Task: estimate the WC result for tetragonal VW3 intermetallic [P4/mmm, no. 123].
Answer: DOS within ~0.2 eV of EF 0.389 states/eV per atom and mean Fermi velocity ⟨vF⟩ 7.131 10⁵ m/s

Task: estimate the HISS result for hexagonal nickel germanide Ni2Ge [P63/mmc, no. 194] ((11-20) biaxial strain, ε = +1%).
Answer: DOS within ~0.2 eV of EF 0.359 states/eV per atom, E_strained − E_unstrained 1.535 meV per atom and avg. in-plane stress (+ = tension) 2.217 GPa

Task: estimate the LDA (VWN) result for tetragonal Rh4NiAu intermetallic [P4/mmm, no. 123].
Answer: DOS within ~0.2 eV of EF 1.644 states/eV per atom

Task: estimate the r2SCAN+SOC result for hexagonal ordered Mo2Sn0.5Ge0.5C [P-6m2, no. 187].
Answer: DOS within ~0.2 eV of EF 0.552 states/eV per atom

Q: What does optB88-vdW give for orthorhombic IrCuGaAl intermetallic [Cmme, no. 67]?
A: The DOS within ~0.2 eV of EF is 0.094 states/eV per atom.

Task: estimate the r2SCAN+SOC result for L12 Mn3Ge [Pm-3m, no. 221] (+2.4% strain applied along the [001] axis).
Answer: DOS within ~0.2 eV of EF 0.649 states/eV per atom, largest local spin magnetic moment μ_spin 3.211 Bohr magnetons and magnitude of the largest atomic orbital magnetic moment 0.004 Bohr magnetons
Experimentally, unstrained Mn3Ge (Pm-3m) has an ordered moment of 0.87 μB (powder, for Mn, saturation magnetisation per Mn).

Task: estimate the r2SCAN+SOC result for monoclinic ordered In0.25Ga0.75As0.25Sb0.75 [Cm, no. 8] (under an applied pressure of 6 GPa).
Answer: DOS within ~0.2 eV of EF 0.335 states/eV per atom

Task: estimate the r2SCAN+SOC result for TaNb2W2V [Cmmm].
Answer: DOS within ~0.2 eV of EF 1.028 states/eV per atom

Task: estimate the HSE06 result for Ba2Zn4Bi3P [C222] (+1.5% biaxial strain in the (001) plane) (remark: doubtful).
Answer: DOS within ~0.2 eV of EF 0.212 states/eV per atom and E_strained − E_unstrained 3.576 meV per atom

Q: What does HSE06 give for tetragonal Y3PdAg2 intermetallic [P4/mmm, no. 123] (using the Y3PdZn2 cell parameters)?
A: The DOS within ~0.2 eV of EF is 0.631 states/eV per atom.

Q: What does r²SCAN give for ZrNi6Al [P4/mmm] (-1.5% biaxial strain in the (110) plane)?
A: The DOS within ~0.2 eV of EF is 0.676 states/eV per atom, the E_strained − E_unstrained is 5.677 meV per atom and the avg. in-plane stress (+ = tension) is -5.264 GPa.

Q: What does GGA-PBEsol give for AlB2-type YSi2 (+1.2% shear deformation between [0001] and [1-100])?
A: The DOS within ~0.2 eV of EF is 0.578 states/eV per atom, the mean Fermi velocity ⟨vF⟩ is 6.967 10⁵ m/s, the E_strained − E_unstrained is 0.396 meV per atom and the stress in shear is 0.596 GPa.